DFT results

Task: estimate the HSEsol result for S4 Ta1 Tl3 (space group I4̄3m).
Answer: calculated min. direct gap 3.19 eV
In experiments on it, the band gap is 2.7 eV (optical absorption edge).

Q: What does HSE06 give for Ge2 Na2 S6 Zn1 (space group Cc) (remark: it relaxed far from the starting structure)?
A: The calculated min. direct gap is 3.53 eV.
When it is measured, the band gap is 3.25 eV.

Q: What does HSE06+D3 give for ReCl3 (space group R-3m)?
A: The calculated min. direct gap is 1.56 eV.

Task: estimate the HSEsol result for antifluorite Mg₂Sn.
Answer: calculated min. direct gap 2.09 eV
In experiments on it, the smallest direct gap is 1.2 eV.

Q: What does an optimally tuned hybrid with spin-orbit coupling give for TlSe-type TlS (structure from r2SCAN with the rVV10 vdW correction)?
A: The calculated min. direct gap is 1.33 eV.
As measured, TlS (TlS II, α-NaFeO2 type, R-3m) has an optical gap of 1.0 eV (298 K, high-pressure phase retained at ambient pressure, uncertainty 0.1 eV, optical absorption).

Q: What does HSE06 give for xenotime TmPO₄ (remark: 4f levels left out)?
A: The calculated min. direct gap is 8.12 eV.

Task: estimate the PBE result for Mn2SiO4 (space group Pnma).
Answer: calculated min. direct gap 1.41 eV

Task: estimate the mTASK result for Bi4 Ge1 Te7 (space group P3̄m1) (structure from r2SCAN with the rVV10 vdW correction).
Answer: calculated min. direct gap 1.12 eV
As measured, it has a band gap of 0.17 eV (layered, alternating Bi2Te3 quintuple and GeBi2Te4 septuple layers, PbBi4Te7 type, single crystal, 23 K, ARPES).

Q: What does an optimally tuned hybrid with spin-orbit coupling give for Rb2AgVS4 (space group Fddd) (on the r2SCAN+rVV10 structure)?
A: The calculated min. direct gap is 3.30 eV.

Task: estimate the r2SCANh result for H2 O4 P1 Rb1 (space group I4̄2d).
Answer: calculated min. direct gap 7.12 eV

Task: estimate the an optimally tuned hybrid with spin-orbit coupling result for zincblende BSb (using the r²SCAN-relaxed structure).
Answer: calculated min. direct gap 3.10 eV

Q: What does HSE06, corrected for spin-orbit coupling give for F1 O5 Pb1 Se1 V1 (space group Pbca)?
A: The calculated min. direct gap is 4.23 eV.